| compound | space group | system | method | remark | result | measured |
|---|---|---|---|---|---|---|
| WHfS3Te | P3m1, trigonal | under 0.5 GPa | PBE+D3(BJ) | - | density of states within about 0.2 eV of the Fermi level 0.388 states/eV per atom | - |
| Pb3Si5 | C222, orthorhombic | constrained to the Pb3Ge5 lattice | r2SCAN meta-GGA | - | mean distance to the nearest neighbour 2.692 Å; mean distance from the Si site to its first shell of neighbours 2.502 Å | - |
| CsCl-type MgRh | Pm-3m | - | GGA-PBEsol | - | volume 14.7 Å³ per atom | volume = 14.88 Å³/atom (diffraction) |
| Pb2ScNbO6 | P4/mmm | - | GGA-PBE | doubtful | electron effective mass 0.45 electron masses | - |
| ZrTi7Si8 | Amm2, orthorhombic | -2.4% equibiaxial strain in (100) | GGA-PBE | - | density of states within about 0.4 eV of the Fermi level 0.591 states/eV per atom | - |
| Al3PAsSb | P3m1 | - | DFT-LDA | - | calculated band gap 0.52 eV | - |
| CdZn7S6Te2 | P3m1 | +1.5% biaxial strain in the (11-20) plane, other dimensions held | PET-OMAD-S (machine-learned potential) | - | energy relative to the unstrained cell 4.479 meV/atom; mean in-plane stress, positive in tension 2.106 GPa | - |
| FeNbSe4 | P-6m2, hexagonal | - | rev-vdW-DF2 | - | density of states within about 0.2 eV of the Fermi level 0.726 states/eV per atom; spin polarisation near the Fermi level -15.54 %; largest spin moment on one atom 1.576 μB | - |
| Ti2CrCN2 | P-3m1, trigonal | -0.75% equibiaxial strain in (11-20) | GGA-PBEsol | - | volume 9.1 Å³ per atom | - |
| SrZr3O6 | P4/mmm, tetragonal | - | HSE06 hybrid DFT | - | calculated band gap 0.00 eV | - |
| Mo2Pt | R32, rhombohedral | - | GGA-PBEsol | - | formation energy -0.14 eV per atom | - |
| HfGeSi2O8 | P3m1 | - | MACE-MPA-0 (machine-learned potential) | without LO-TO splitting | highest zone-center phonon 1106 cm⁻¹ | - |
| In2AlAsBi2 | P3m1 | at 2 GPa | GGA-PBE | - | volume 32.8 Å³ per atom | - |
| Pb2Zn5STe6 | R3m, rhombohedral | - | SevenNet-0+D3(BJ) (machine-learned potential) | without LO-TO splitting | highest zone-center phonon 264 cm⁻¹ | - |
| Sn2GeSi | P-4m2, tetragonal | -1% equibiaxial strain in (001) | PBE+D3 | - | volume 28.2 Å³ per atom | - |
| cubic strontium stannate | Pm-3m, cubic | - | PBE0 | - | calculated band gap 3.86 eV | SrSnO3 (Pnma): optical gap = 3.88 eV (298 K, direct allowed, undoped sample, UV-visible absorption) |
| TaNbAs2 | Pm, monoclinic | - | r²SCAN+rVV10 | doubtful: it includes the strain energy of another functional's geometry | formation energy -0.13 eV per atom | - |
| Y166 | P6/mmm, hexagonal | under uniaxial strain of +1.2% in the [0001] direction | GGA-PBE | - | calculated band gap 0.00 eV | - |
| half-Heusler HfNiSi | - | -3% equibiaxial strain in (001) | DFT-LDA | doubtful | electron effective mass 0.65 electron masses | - |
| Pb4Ge3Sn | R3m | - | SCAN | doubtful: it includes the strain energy of another functional's geometry | formation energy 0.18 eV per atom | - |
| Mo4S4SeTe3 | Cm, monoclinic | - | GLLB-SC | doubtful: the gap is so narrow that the bands may be inverted | electron effective mass 0.61 electron masses | - |
| KTiPCl | R3m | - | MACE-MPA-0 (machine-learned potential) | - | elastic constant C11 19.03 GPa; elastic constant C12 73.78 GPa; elastic constant C13 29.18 GPa; elastic constant C33 75.39 GPa; elastic constant C44 7.44 GPa | - |
| ErTaC2 | R-3m, rhombohedral | - | GGA-PBEsol | - | density of states at the Fermi level 1.761 states/eV per atom; mean Fermi velocity 0.943 10⁵ m/s; spin polarisation near the Fermi level -89.47 %; largest spin moment on one atom 2.734 μB | - |
| HfZrS4 | - | ultrathin sheet | r2SCAN meta-GGA | doubtful | electron effective mass 0.46 electron masses | - |
| zirconium titanate | Cmmm, orthorhombic | -1.6% equibiaxial strain in (100) | DFT-LDA | - | calculated smallest direct gap 2.304 eV | unstrained ZrTiO4 (alloy, Pbcn): band gap = 3.65 eV (diffuse reflectance at room temperature) |
| β-lithium aluminide | Fd-3m, cubic | under 4 GPa | MS2 | - | density of states within about 0.2 eV of the Fermi level 0.089 states/eV per atom | - |
| ZrRu3C | Pm-3m | at 4 GPa | GGA-PBE | - | calculated band gap 0.00 eV | - |
| Mn3Co3Ni2 | P4mm | - | GGA-PBEsol | doubtful | magnetic moment 0.51 μB per atom | - |
| RbHg4As3 | P4/mmm, tetragonal | constrained to the CsHg4As3 lattice | GGA-PBE | - | mean distance to the nearest neighbour 2.962 Å | - |
| SnGe7 | Pmm2 | -1.6% biaxial strain in the (001) plane | GFN1-xTB (tight binding) | - | volume 24.8 Å³ per atom | - |
| HfZr3O8 | P-4m2, tetragonal | under uniaxial strain of -1% in the [110] direction | GGA-PBEsol | - | energy relative to the unstrained cell 1.574 meV/atom; uniaxial stress, positive in tension -4.408 GPa | - |
| Fe4Co | R-3m | - | MACE-MPA-0 (machine-learned potential) | - | volume 11.8 Å³ per atom | - |